Q: What does r2SCAN+rVV10 give for Hg1 Pt2 S3 (space group R-3m, no. 166)?
A: The bulk modulus B is 46 GPa.

Task: estimate the DFT (r2SCAN) result for In10Si2O19 (space group Pm).
Answer: bulk modulus B 88 GPa

Task: estimate the DFT (r2SCAN) result for L12 ScAl3 (space group Pm-3m, no. 221).
Answer: formation energy -0.5 eV atom⁻¹
In experiments on it, the formation enthalpy is -174 kJ/mol (L12 ordered cubic, 300 K).

Task: estimate the r2SCANh result for Cu1 Ni36 O40 Zn3 (space group P-1, no. 2) (remark: the magnetic order is undecided).
Answer: maximum magnetic moment on an individual atom 1.66 μB and Js 0.11 T

Q: What does r2SCAN+rVV10 give for In1 O1 Sr3 (space group Pm-3m, no. 221)?
A: The maximum magnetic moment on an individual atom is 0.25 μB, the Js is 0.00 T, the Fermi-level spin polarization magnitude is 0.00 % and the energy gain of the FM state over the most stable alternative spin configuration is -11 meV per magnetic atom.

Q: What does hybrid DFT (HSE06) give for Cl18 K1 Nb6 Rb1 Sr1 (space group R3, no. 146)?
A: The calculated energy gap is 1.6 eV.

Q: What does DFT (r2SCAN) give for the (10-12) surface of HoOs2 (space group P63/mmc)?
A: The specific surface energy is 2.3 J/m^2.

Q: What does r2SCAN+U give for Cr7 Nd8 O24 Sb1 (space group P-1, no. 2) (remark: 4f moments left out)?
A: The maximum magnetic moment on an individual atom is 2.42 μB, the Js is 0.07 T and the energy gain of the FM state over the most stable alternative spin configuration is -29.3 meV per magnetic atom.